First-principles data

Cd8Zn23AuTe32 (space group P-42m)
functional: r²SCAN+rVV10
E_form: -0.49 eV/atom

Zr5Pb3 (space group P6_3/mcm)
functional: DFT (r2SCAN)
E_form: -0.38 eV/atom
experimental value: formation enthalpy -404.8 kJ/mol, or -0.5244 eV/atom (high-temperature direct synthesis calorimetry)

K2MgGeTe4 (space group I-42m)
functional: r²SCAN+rVV10
E_form: -0.85 eV/atom

ordered ZnSe0.25S0.75 (space group I-42m)
functional: r²SCAN+rVV10
E_form: -0.93 eV/atom